full-Heusler LiIrGa₂ by hybrid DFT (HSE06) → calculated band gap E_g 0.00 eV; vs measured: band gap 0 eV (a metal, no gap)
CdNiIn₆V₈O₃₂ [No. 10] by r2SCAN+U → net spin moment 0.00 Bohr magnetons per atom
CoZn₃(001) slab [No. 139] by r2SCAN+rVV10 → work function 4.14 eV
Mn₂Pd₉Br [No. 115] by DFT (r2SCAN) → volume per atom 16.4 Å^3/atom